We ran r2SCAN+SOC on tetragonal ordered Mg0.5Hg0.5Se (P-4m2) (ε_biax = +3.6% in the (001) plane, all other strains zero) and found that its calculated energy band gap is 0.77 eV.

When tetragonal ordered CdS0.25Se0.25Te0.5 (P-42m) is calculated with PBE0, the calculated energy band gap is 1.85 eV.

We ran HSE12s on Y2LuAlO6 (R-3) and found that its calculated energy band gap is 6.15 eV.

When hexagonal Sc2SbBi (P63/mmc) (+1.5% isotropic strain within the (0001) plane) is calculated with DFT-r2SCAN, the calculated energy band gap is 0.00 eV.

We ran DFT-PBEsol on rhombohedral RbNS3 (R3m) and found that its calculated energy band gap is 0.00 eV.

We ran PBEsol+DMFT on ScRuCo2C (P4/mmm) (+1% biaxial strain in the (001) plane) and found that its calculated energy band gap is 0.00 eV.

We ran DFT (LDA) on Re2MoS5Te (P3m1) and found that its calculated energy band gap is 0.00 eV.

When cubic BaF2 (+1.6% isotropic strain within the (110) plane) is calculated with evGW@r2SCAN, the calculated energy band gap is 10.90 eV. In the lab, unstrained BaF2 (Fm-3m) shows a band gap of 10.6 eV (probably a direct gap, at 298 K, by two-photon absorption).

We ran GLLB-SC on monoclinic Zn2HgBeMg2Te6 (C2) (strained +4.5% in shear between [100] and [010]) and found that its calculated energy band gap is 1.93 eV.

When monoclinic ScSeF (C2/m) (same cell size and shape as InSeF) is calculated with rVV10, the calculated energy band gap is 1.78 eV.

We ran r2SCAN+D3(BJ)-ATM on orthorhombic ordered In0.75Al0.25P0.75As0.25 (Amm2) (-2.4% isotropic strain within the (010) plane) and found that its calculated energy band gap is 1.42 eV.

When tetragonal PbAg2SrS4 (I-42m) (+1.5% uniaxial deformation along [100], cell otherwise fixed) is calculated with r2SCAN+SOC, the calculated energy band gap is 0.00 eV.